Calculated properties

| Crystal | Symmetry | System | Theory | Remark | Result | measured |
|---|---|---|---|---|---|---|
| ionizing electron–FeBr(CO)₂ collision in the gas phase that yields the FeBr(CO) cation, a neutral CO fragment and 2 free electrons | - | - | CCSD(T)//ωB97X-D3(BJ) | not checked against measurements; a ground state's spin is unsure | thermochemical threshold at 0 K 8.83 eV | - |
| LaCu₂ | P6/mmm | - | GGA-PBEsol | - | a-axis lattice constant 4.2682 angstrom; lattice parameter c 3.7694 angstrom | a = 4.346, c = 3.82 Å (300 K, powder X-ray diffraction) |
| the reaction cyclo[CH(SiH2)CHCHCHCH]* → (Cp)* + SiH2* on Si-terminated IrSi(011) (axes b < a < c) | - | - | harmonic transition-state theory on RPBE//rev-vdW-DF2 | the saddle is mainly another motion than the bond's breaking | log10 of the forward rate constant in s⁻¹ at 200 °C 6.3; log10 of the forward rate constant in s⁻¹ at 300 °C 7.5; log10 of the forward rate constant in s⁻¹ at 400 °C 8.4; log10 of the reverse rate coefficient in s⁻¹ per surface site at 300 °C, for unit coverages of the reacting species 7.1 | - |
| Si dangling bond back-bonded to two Si and one O near the Al₂O₃/Si(001) interface | - | depth 0.6 Å in the Si, upper (001) face against Al₂O₃, interface 1 | r²SCAN | one site in one model; the same calculation in HSE06 failed its lab check | effective Hubbard correlation energy U of the defect at charge 0 0.33 eV | - |
| a shorted capacitor of tetragonal (P4mm) KNbO3 (001) between TiC(001) electrodes | - | 16 cation planes thick, ending in NbO2 below and KO above, rock-salt TiC strained to fit the film, abrupt single-domain model, polarized away from the top interface, at the interface that the polarization points away from | r²SCAN+rVV10 | not checked against measurements; the electrode is strained by up to 8.1% | number of contacts from film K to electrode C, normalized by interface area 25.4 per nm²; min. contact length (film K to electrode C) 3.32 angstrom; average K(film)–C(electrode) contact distance 3.32 angstrom | - |
| InGaZnO₄ | P2/m | point defect Pt(Ga), Ga and Zn ordered in rows, charge 0, spin 1/2, about Cs symmetry, nucleus: O with 1 Ga at 1.83 Å, 1 Zn at 2.01 Å and 1 Pt at 2.02 Å, 2.02 Å from the atom with the most spin, mean of 2 alike | HSE | - | ¹⁷O HFC principal value Aii (lowest in magnitude) 2.67 MHz; ¹⁷O HFC principal value Aii (second largest in magnitude) 4.39 MHz; largest-magnitude principal value of the ¹⁷O hyperfine tensor -20.3 MHz; core-polarization contribution to the ¹⁷O isotropic hyperfine coupling constant 5.43 MHz | - |
| amorphous In-Ga-Zn oxide (In:Ga:Zn = 3:1:2) | - | 12 Ga atoms, defect-free, quenched sample 7 | HSE06 on r²SCAN geometries | such values missed their lab check; a learned potential made the glass | all-site mean magnitude of C_Q (eQV_zz/h) for ⁷¹Ga 15.4 MHz; mean absolute ⁷¹Ga C_Q of the 9 GaO4 sites 15.0 MHz; mean absolute ⁷¹Ga C_Q of the 3 GaO5 sites 16.7 MHz | - |
| polar orthorhombic (Pca21) Hf₀.₅Zr₀.₅O₂ with Co on 6.25% of the cation sites and compensating vacancies on 3.12% of the O sites | - | 0 GPa, one Hf₁₅Zr₁₅Co₂O₆₂ quasirandom supercell, spatially uniform +P to −P switching, tetragonal pathway | r²SCAN+rVV10 | this method missed its lab check; the tetragonal structure is distorted; real films switch at far lower fields | homogeneous-switching coercive field from the path's steepest slope, forward 11.5 MV/cm; homogeneous-switching coercive field from the path's steepest slope, backward 9.2 MV/cm | - |
| Cl at the Rh(111)/β-Si₃N₄(0001) coincidence interface | - | Rh-site substitutional solute 0.5 Å off the interface plane, 1 solute per 1.56 nm², 25:3 surface-cell ratio, 30° in-plane rotation, Si₃N₄ under 2% and 2% strain | r²SCAN | not checked against measurements; an idealized interface, with no sites tried inside the Si3N4 | segregation energy from substitutional solution in bulk rhodium (negative when the solute is bound) -1.40 eV | - |
| solid Ti(C9H13)(C5H5)Cl2 (C9H13 has SMILES CCCCc1ccc[cH-]1) | - | molecular crystal, space group Pna21, 4 formula units per primitive cell, hypothetical packing copied from the Zr analogue | r²SCAN+rVV10//rev-vdW-DF2 | the same calculation in rev-vdW-DF2 missed its lab check on differences between like compounds | E_sub (no ZPE or thermal corrections) 137.1 kJ mol⁻¹; molar enthalpy of sublimation at T = 298 K, taken as the electronic sublimation energy minus 2RT 132.1 kJ mol⁻¹ | - |
| Ba2BiSb2 | Immm | r2SCAN structure, axes a < b < c | LAK | without dispersion, so weakly bound layers or chains may lie too far apart | Sharvin conductance per unit area through the (001) plane 0.0597 ×10¹⁵ S/m²; Sharvin conductance per unit area through the (100) plane 0.212 ×10¹⁵ S/m²; Sharvin conductance per unit area through the (010) plane 0.442 ×10¹⁵ S/m²; Sharvin conductance per unit area through the (110) plane 0.306 ×10¹⁵ S/m²; Sharvin conductance per unit area through the (101) plane 0.195 ×10¹⁵ S/m²; Sharvin conductance per unit area through the (011) plane 0.356 ×10¹⁵ S/m² | - |
| amorphous Ga-Zn mixed oxide with a molar Ga-to-Zn ratio of 2:1 | - | O atom (bonded to 2 Ga; to 2 Ga and 1 Zn without the defect; 2.49 Å from the defect) at an O vacancy holding two H (charge +2; as one H on metal and a hydroxyl; the missing O was bonded to 3 Ga; nearest metals Ga at 1.6 Å, Ga at 2.0 Å, Ga at 2.7 Å, Ga at 3.4 Å and Ga at 3.4 Å) | LAK on r²SCAN geometries | such values missed their lab check; a learned potential made the glass; includes a lasting rearrangement of the glass | nuclear quadrupole coupling constant C_Q of ¹⁷O -5.64 MHz | - |
| HfN | Fm-3m | vacancy-mediated migration of Ru, substitutional on the N site, paired with V_N | optB86b-vdW on r²SCAN geometries | the same calculation in r2SCAN missed its lab check | diffusion activation energy at constant vacancy concentration 3.10 eV | - |
| amorphous Ga₂O₃ | - | Ga atom (bonded to 5 O; 2.41 Å from the defect) at interstitial H (charge -1; as a hydroxyl; nearest metals Ga at 2.4 Å, Ga at 2.4 Å, Ga at 2.8 Å, Ga at 3.2 Å and Ga at 3.4 Å) | LAK on r²SCAN geometries | such values missed their lab check; a learned potential made the glass; metals trap two of the electrons, and in HSE06 such forms are almost never as stable as charge +1; includes a lasting rearrangement of the glass | ⁷¹Ga quadrupolar coupling constant C_Q 5.8 MHz | - |
| layered hexagonal (held flat) Al0.75Sc0.25N with compensating vacancies on 4.17% of the cation sites and compensating vacancies on 4.17% of the N sites | - | zero stress, one Al₃₄Sc₁₂N₄₆ special quasirandom structure (SQS) | r²SCAN+rVV10 | the same calculation in HSE06 missed its lab check | theoretical E_gap (counting any defect levels) 1.52 eV | - |
| S at the Σ7 (321)[-111] symmetric tilt grain boundary in fcc Ir | - | one solute atom per 0.83 nm² | GGA-PBEsol | the same calculation in r2SCAN missed its lab check | E_seg at the most favorable segregation site, relative to a substitutional site in bulk Ir (negative if bound) -2.03 eV | - |
| reaction Ru(cymene)(chd)* → Ru(cyclo[CH2CHCHCHCHCH])(cymene)* + H* on Ru(10-11) | - | chd: 1,3-cyclohexadiene, cymene: p-cymene | rev-vdW-DF2 | a lower path, on which other bonds change too, may exist | C-H separation at the saddle point for the dissociating bond 1.52 angstrom; magnitude of the imaginary vibrational wavenumber at the saddle point, slab kept rigid 545 cm-1; net Bader charge of the adsorbate at the transition state -0.03 e; zero-point energy contribution to the forward activation barrier -0.12 eV | - |
| substrate-free alpha-Al₂O₃ film (R-3c corundum) with (01-12) orientation and 8 layers of cations | - | hkl for a 4.8 × 4.8 × 13.0 Å cell, ε_biax = -2%, bare | r²SCAN+rVV10 | not checked against measurements | vertical distance from cation layer 1 to cation layer 2, counted from the surface and averaged over the upper and lower faces 1.327 angstrom; vertical distance from cation layer 2 to cation layer 3, counted from the surface and averaged over the upper and lower faces 2.112 angstrom; vertical distance from cation layer 3 to cation layer 4, counted from the surface and averaged over the upper and lower faces 1.457 angstrom; vertical distance from cation layer 4 to cation layer 5, counted from the surface and averaged over the upper and lower faces 2.059 angstrom | - |
| single Li atom on free-standing graphene with a V4 pore formed by removing a C atom together with its three nearest neighbours, 6 rim atoms each capped by one H | - | - | rev-vdW-DF2 on r²SCAN+rVV10 geometries | not checked against measurements | activation energy for penetration of the sheet from the site where it lands 0.59 eV | - |
| bare TiN(100) | - | ordered monolayer of the thiol C18H38S (R-SH → RS* + ½ H2, R = octadecyl), 3.2 molecules per nm², 2 per cell | rev-vdW-DF2 | not checked against measurements | monolayer formation energy per molecule from the uncoated substrate and the vapor (negative values favorable) -2.64 eV; SAM formation energy per area vs the unfunctionalized surface and gas-phase precursor (favorable when negative) -8.4 eV/nm²; work function of the surface without the monolayer 3.19 eV | - |
| rutile TiO₂ | P4₂/mnm | point defect V(Ti), charge 0, spin 1, about C1 symmetry, nucleus: Ti with 6 O at 1.75 to 2.41 Å, 3.12 Å from the atom with the most spin | PBEsol on HSE06 geometries | the state is in doubt | isotropic part of the ⁴⁷Ti hyperfine tensor -0.43 MHz; anisotropic HFCC b(⁴⁷Ti) in A∥ = A_iso + 2b -0.74 MHz; e²qQ/h of ⁴⁷Ti 42.2 MHz; ∫(ρ↑ − ρ↓) dV over the atom's Voronoi cell 0.012 electrons | - |
| GaP | - | point defect Si(Ga), defect charge of +1 | r²SCAN | - | Si displacement from the ideal lattice site 0.00 angstrom | - |
| gaseous GaCl2I | - | name: dichloroiodogallium | r²SCAN-D4//ωB97X-D3(BJ) | this method's mean absolute error is over its lab check's limit | vertical ionisation energy (VIE) 10.03 eV | - |
| amorphous In-Ga-Zn oxide (In:Ga:Zn = 1:3:2) | - | Zn atom (bonded to 4 O at 1.89 to 2.08 Å), defect-free, quenched sample 2 | HSE06 on r²SCAN geometries | such values missed their lab check; a learned potential made the glass | electric quadrupole interaction constant C_Q(⁶⁷Zn) 16.2 MHz | - |